BiScSe3 (P2_1/m) was studied in PBEsol (remark: without LO-TO splitting), where its highest-frequency Γ mode without LO–TO splitting equals 270 1/cm.

GaN6Sc5 (P2/m) was studied in r²SCAN (remark: without LO-TO splitting), where its highest-frequency Γ mode without LO–TO splitting equals 678 1/cm.

Within PET-OMat-S (machine-learned potential), Co4MgY (F-43m) (remark: without LO-TO splitting) is found to have a highest-frequency Γ mode without LO–TO splitting of 272 1/cm.

Within HSE06, ordered SnS1.75Te0.25 (R3m) (remark: without LO-TO splitting) is found to have a highest-frequency Γ mode without LO–TO splitting of 320 1/cm.

CdCu4S4Se (R3m) was studied in PBEsol (remark: without LO-TO splitting), where its highest-frequency Γ mode without LO–TO splitting equals 321 1/cm.

B3GaN4 (Pm) (using the ScB3N4 cell parameters) was studied in r²SCAN (remark: without LO-TO splitting), where its highest-frequency Γ mode without LO–TO splitting equals 1159 1/cm.

ReRuRhGe (F-43m) was studied in vdW-DF2 (remark: without LO-TO splitting), where its highest-frequency Γ mode without LO–TO splitting equals 122 1/cm.

ordered PbCdS1.5Te0.5 (Cm) was studied in HSE06 (remark: without LO-TO splitting), where its highest-frequency Γ mode without LO–TO splitting equals 239 1/cm.

Within PET-MAD-S 1.6 (machine-learned potential), AgLiSc2Se3Te (P1) (remark: without LO-TO splitting) is found to have a highest-frequency Γ mode without LO–TO splitting of 300 1/cm.

ordered In0.5Ga0.5P0.5Sb0.5 (Pmm2) (uniaxial strain ∥ [100]: +3%, transverse dimensions constant) was studied in CHGNet 0.3.0 (machine-learned potential) (remark: doubtful: it relaxed to a cell whose proportions differ from the given one's by over 8%; without LO-TO splitting), where its highest-frequency Γ mode without LO–TO splitting equals 230 1/cm.

In experiments on WSe2 (P63/mmc), the highest zone-centre phonon is 310 cm⁻¹ (resonant Raman scattering). 3R-tungsten diselenide was studied in rVV10 (remark: without LO-TO splitting), where its highest-frequency Γ mode without LO–TO splitting equals 287 1/cm.

Within r²SCAN, ordered Mg0.25Zn0.75Te (R3m) (remark: without LO-TO splitting) is found to have a highest-frequency Γ mode without LO–TO splitting of 283 1/cm.

O4PbZn2 (Fd-3m) was studied in SevenNet-0 (machine-learned potential) (remark: without LO-TO splitting), where its highest-frequency Γ mode without LO–TO splitting equals 555 1/cm.

OPoSr2 (P4/nmm) was studied in r²SCAN (remark: without LO-TO splitting), where its highest-frequency Γ mode without LO–TO splitting equals 383 1/cm.

Ag2Rh5 (I4/mmm) (uniaxial strain ∥ [001]: +3%, transverse dimensions constant) was studied in r²SCAN (remark: without LO-TO splitting), where its highest-frequency Γ mode without LO–TO splitting equals 218 1/cm.

ordered Hf0.5Zr1.5SnN (P3m1) was studied in PBEsol (remark: without LO-TO splitting), where its highest-frequency Γ mode without LO–TO splitting equals 527 1/cm.

Within PET-OMAD-S (machine-learned potential), barium antimonate (BaSb2O6) (P4/mmm) ((001) plane strained biaxially by -2%) (remark: without LO-TO splitting) is found to have a highest-frequency Γ mode without LO–TO splitting of 875 1/cm.

CdInNiRh (F-43m) was studied in MACE-MPA-0 (machine-learned potential) (remark: without LO-TO splitting), where its highest-frequency Γ mode without LO–TO splitting equals 167 1/cm.

Within PET-OMAD-S (machine-learned potential), Mg6IrPd2 (P-3m1) (remark: without LO-TO splitting) is found to have a highest-frequency Γ mode without LO–TO splitting of 319 1/cm.

Cu6Ti2W (P6/mmm) was studied in PBEsol (remark: without LO-TO splitting), where its highest-frequency Γ mode without LO–TO splitting equals 273 1/cm.

Within r²SCAN, AgF6KZr (P312) (remark: without LO-TO splitting) is found to have a highest-frequency Γ mode without LO–TO splitting of 565 1/cm.

Within PET-MAD-S 1.6 (machine-learned potential), SrLaPt2P2 (P-3m1) (remark: without LO-TO splitting) is found to have a highest-frequency Γ mode without LO–TO splitting of 253 1/cm.

Within r²SCAN, Pd7Zn (I4/mmm) (remark: without LO-TO splitting) is found to have a highest-frequency Γ mode without LO–TO splitting of 224 1/cm.

Within r²SCAN, CoNi3Pd2 (P3m1) (remark: without LO-TO splitting) is found to have a highest-frequency Γ mode without LO–TO splitting of 280 1/cm.

Er2InLa (P4/mmm) was studied in MACE-MPA-0 (machine-learned potential) (remark: without LO-TO splitting), where its highest-frequency Γ mode without LO–TO splitting equals 123 1/cm.

GaSi2Zr2 (C2/c) was studied in PBEsol (remark: without LO-TO splitting), where its highest-frequency Γ mode without LO–TO splitting equals 388 1/cm.

Within r2SCAN+D3(BJ), ClInO3Sr2 (P4/nmm) (using the Ba2InO3Cl cell parameters) (remark: without LO-TO splitting) is found to have a highest-frequency Γ mode without LO–TO splitting of 617 1/cm.

Experiment gives Cl6Cs2InLi (R-3m) a highest zone-centre phonon of 321 cm⁻¹ (powder, Raman). Cl6Cs2InLi (P-3m1) was studied in r²SCAN (remark: without LO-TO splitting), where its highest-frequency Γ mode without LO–TO splitting equals 342 1/cm.

ordered Mg0.5Cd0.5Sc4Zr (I4/mmm) ((110) plane strained biaxially by -0.8%) was studied in PET-OMat-S (machine-learned potential) (remark: without LO-TO splitting), where its highest-frequency Γ mode without LO–TO splitting equals 248 1/cm.

Within PBEsol, Cd3HgTe4 (R3m) (+1.5% uniaxial strain along [1-100]) (remark: doubtful: differences from other cells or methods may come from unequal k-meshes, smearings or other settings; without LO-TO splitting) is found to have a highest-frequency Γ mode without LO–TO splitting of 154 1/cm.

In5AlP6 (P-4m2) was studied in GFN1-xTB (tight binding) (remark: without LO-TO splitting), where its highest-frequency Γ mode without LO–TO splitting equals 366 1/cm.

Within PET-OMat-S (machine-learned potential), IrTi4Zn (P4/mmm) (remark: without LO-TO splitting) is found to have a highest-frequency Γ mode without LO–TO splitting of 322 1/cm.